| compound | symmetry | case | theory | remark | result | experiment |
|---|---|---|---|---|---|---|
| lanthanum mercury sulfide La<sub>2</sub>HgS<sub>4</sub> | C2/m | - | r2SCAN | - | bulk modulus K 47 GPa | - |
| niobium tungsten selenide Nb<sub>4</sub>WSe<sub>10</sub> | R3m | - | r2SCAN+rVV10 | - | bulk modulus K 46 GPa | - |
| praseodymium bismuth telluride Pr<sub>5</sub>Bi<sub>4</sub>Te | I4/m | - | rev-vdW-DF2 | 4f moments left out | net spin moment 0.00 μB per atom | - |
| Cs<sub>3</sub>BAsP | Cc | - | r2SCAN | - | shear modulus 7 GPa; modulus of elasticity in tension 17 GPa | - |
| Y4MgIr | F-43m | - | r2SCAN | - | TD-DFT optical penetration depth δ<sub>p</sub> at λ = 30.4 nm 15.5 nm; TD-DFT optical penetration depth δ<sub>p</sub> at λ = 58.4 nm 52.7 nm; TDDFT reflectance at 30.4 nm 1.61 %; TDDFT reflectance at 58.4 nm 0.20 %; 1/e absorption depth at 30.4 nm normalised to that at 58.4 nm 0.29 | - |
| Li<sub>2</sub>CdGeO<sub>4</sub> | Pmn2<sub>1</sub> | - | HSE06 | - | net spin moment 0.00 μB per atom | - |
| Ga2SnTe | I-42d | - | Boltzmann equation in the hybrid HSE06 | - | κ<sub>C</sub>/(κ<sub>P</sub> + κ<sub>C</sub>) at 300 K (phonon BTE, HSE06) 2.00 %; HSE06 Boltzmann-transport lattice thermal conductivity anisotropy (highest/lowest direction) at 300 K 1.14; phonon thermal conductivity κ<sub>ph</sub> in the direction where it is lowest, from the Boltzmann equation with HSE06 at 300 K 7.67 W/mK; mean ratio of phonon linewidth to phonon frequency at 300 K from the Boltzmann equation with HSE06 force constants 1.20 %; Tr(κ<sub>ph</sub>)/3 at 300 K at the HSE06 level 8.4 W/mK | - |
| Dy2O2S | P-3m1 | - | r2SCANh | - | formation energy -3.58 eV atom⁻¹ | formation enthalpy = -3.653 eV/atom (powder, average of compiled experimental values) |
| calcium copper oxide CaCu<sub>2</sub>O<sub>4</sub> | I4<sub>1</sub>/a | - | r2SCAN+U+rVV10 | - | calculated E<sub>g</sub> 1.03 eV | - |
| strontium iron oxide Sr<sub>3</sub>Fe<sub>2</sub>O<sub>5</sub> | Immm | - | r2SCAN+U | - | volume per atom 14.6 A^3/atom | - |
| Ti<sub>8</sub>C<sub>3</sub>N<sub>4</sub> | R-3m | spin-orbit: if heavy | anisotropic Eliashberg theory in r2SCAN | - | anisotropic Migdal–Eliashberg critical temperature T<sub>c</sub> (r²SCAN, SOC-corrected where applicable) 0.0 K | - |
| Sc-Ni-Cu compound ScNiCu | Pnma | (1 1 2) facet, no spin | r2SCAN | - | γ<sub>surf</sub> 1.63 J/m² | - |
| Ni (nickel) | Fm-3m | - | r2SCAN | - | calculated density 9.27 g/cm3; E<sub>compound</sub> − E<sub>competing</sub> phases 0 meV atom⁻¹; atomisation energy per atom 4.65 eV atom⁻¹; electronic density of states at the Fermi level N(E<sub>F</sub>) 1.18 per eV per atom | density = 8.9 g/cm³ (cubic, 293 K), cohesive energy = 4.44 eV per atom (0 K) |
| Ba2PdO3 | Immm | - | r2SCAN+rVV10 | - | calculated density 6.88 g/cm3; E<sub>compound</sub> − E<sub>competing</sub> phases -67 meV atom⁻¹; atomisation energy per atom 5.16 eV atom⁻¹ | - |
| PbTi(BO<sub>3</sub>)<sub>2</sub> | R-3 | - | HSE06 | - | calculated direct band gap 4.05 eV | - |
| Cr<sub>3</sub>(P<sub>2</sub>O<sub>7</sub>)<sub>2</sub> | P-1 | - | r2SCAN+U | the magnetic order is undecided | net spin moment 0.10 μB per atom | - |